Computed values

We ran HSE06 hybrid DFT on CuF48Sn7Ti8 [P4/mmm, no. 123] and found that its calculated band gap is 1.3 eV.
We ran HSE06 hybrid DFT on LiCuAl2Se4 [P2221] and found that its calculated band gap is 2.9 eV.
When Ac3AgSiSe7 [P63] (start: r²SCAN) is calculated with GW (G₀W₀@r2SCAN), the calculated band gap is 3.0 eV.
We ran HSEsol on Al6Cu7O14Sc [R-3, no. 148] and found that its calculated band gap is 3.6 eV.
When rhombohedral bismuth triselenide is calculated with r2SCAN+rVV10 (remark: without spin-orbit coupling), the calculated band gap is 0.6 eV. Experimentally, it has a band gap of 0.3 eV (rhombohedral, single crystal).
We ran HSE06 hybrid DFT on Ag8Al6F32InTc [P-1, no. 2] and found that its calculated band gap is 2.1 eV.
When MgZnBe2Te4 [P2/m] is calculated with HSE06 hybrid DFT, the calculated band gap is 1.6 eV.
When TaSi4 [C222] is calculated with r2SCAN meta-GGA, the calculated band gap is 0.0 eV.
When Hf2Pt2AlSb [P-4m2] is calculated with r2SCAN meta-GGA, the calculated band gap is 0.9 eV.
When Nb4O5 [P42/nmc, no. 137] is calculated with HSE06 hybrid DFT, the calculated band gap is 0.9 eV.
We ran r2SCAN meta-GGA on AgAl4O7 [C2/m, no. 12] and found that its calculated band gap is 0.6 eV.
When LaO6SbW [P21/c, no. 14] is calculated with GGA-PBEsol, the calculated band gap is 2.7 eV.
When CdCu2Po4Sn [I-42m, no. 121] is calculated with r2SCAN+rVV10, the calculated band gap is 0.0 eV.
We ran r2SCAN meta-GGA on La8Ru3Si12 [P-6m2, no. 187] and found that its calculated band gap is 0.0 eV.
When Sc2Se4Zn [Fd-3m, no. 227] is calculated with DD-RSH-CAM with spin-orbit coupling, the calculated band gap is 1.2 eV. Experiment gives Sc2Se4Zn (Fd-3m) a band gap of 1.35 eV (powder, diffuse reflectance).
When IrAu15Al32 [Im-3m] is calculated with r2SCAN meta-GGA, the calculated band gap is 0.0 eV.
We ran HSE06 hybrid DFT on CuNaS2 [C2/m, no. 12] and found that its calculated band gap is 0.0 eV.
When CrGe6In14S28 [P-1, no. 2] is calculated with r2SCANh, the calculated band gap is 1.2 eV.
When N8RbSr3 [P4/nmm, no. 129] is calculated with HSE06 hybrid DFT, the calculated band gap is 0.0 eV.
We ran HSE06 hybrid DFT on La2MgNiO6 [R-3, no. 148] and found that its calculated band gap is 2.7 eV.
We ran r2SCAN meta-GGA on Al4Co3In2Ru3 [P4/mmm, no. 123] and found that its calculated band gap is 0.0 eV.
When Hf3Ti5Zr [P-62m, no. 189] is calculated with DFT-LDA, the calculated band gap is 0.0 eV.
We ran r2SCANh on IrLa2O12Ta3 [P-1, no. 2] and found that its calculated band gap is 3.6 eV.
We ran PBE0 on Ba23CuO30Sr6 [P1, no. 1] and found that its calculated band gap is 3.5 eV.
We ran DFT-LDA on As4Ni3Rh3Sr [P-6m2, no. 187] and found that its calculated band gap is 0.0 eV.
When GeO10Sr4Ti2 [I4/mmm, no. 139] is calculated with HSE06 hybrid DFT, the calculated band gap is 3.3 eV.
When cesium monoxide [P-3m1, no. 164] is calculated with HSE06 hybrid DFT, the calculated band gap is 2.1 eV. Measurements on Cs2O (R-3m) find a band gap of 2.0 eV (n-type).
When Y2AlIrW2O12 [P21] is calculated with r2SCAN meta-GGA, the calculated band gap is 1.4 eV.
When Ba2FO3Y [P-421m, no. 113] (treated as non-magnetic) is calculated with r2SCAN meta-GGA, the calculated band gap is 4.1 eV.
We ran HSE06 hybrid DFT on CoLa2O4 [I4/mmm, no. 139] and found that its calculated band gap is 3.4 eV.
When Ge17Mg14N32 [P1, no. 1] is calculated with HSE06 hybrid DFT, the calculated band gap is 3.3 eV.
When hafnium zirconate [P212121, no. 19] is calculated with DD-RSH-CAM with spin-orbit coupling, the calculated band gap is 6.3 eV.